Th2Al (I4/mcm): theory against experiment

Lattice constant a
- calculated, r²SCAN: 7.723 Å
- measured: 7.62 Å (tetragonal, X-ray diffraction)
- measured: 7.618 Å
- measured: 7.616 Å (CuAl2 type)

Lattice constant c
- calculated, r²SCAN: 5.628 Å
- measured: 5.857 Å (CuAl2 type)

Density
- calculated, r²SCAN+rVV10: 9.76 g/cm³
- calculated, PBE: 9.65 g/cm³
- calculated, r²SCAN: 9.63 g/cm³
- measured: 9.67 g/cm³
- measured: 9.63 g/cm³ (CuAl2 type (C16), calculated from measured cell, X-ray)

Superconducting temperature
- calculated, isotropic Eliashberg theory in PBEsol: 1.2 K
- calculated, anisotropic Eliashberg theory in PBEsol: 1.3 K
- measured: 0.1 K (C16 (Al2Cu type))

Band gap
- calculated, rev-vdW-DF2: 0.00 eV
- calculated, LDA: 0.00 eV
- calculated, r²SCAN: 0.00 eV
- calculated, PBE: 0.00 eV
- calculated, PBEsol: 0.00 eV
- calculated, r²SCAN+SOC: 0.00 eV
- calculated, r²SCAN+rVV10: 0.00 eV
- calculated, r²SCAN+D3(BJ)-ATM: 0.00 eV
- measured: 0 eV (C16 (Al2Cu type), a metal, no gap)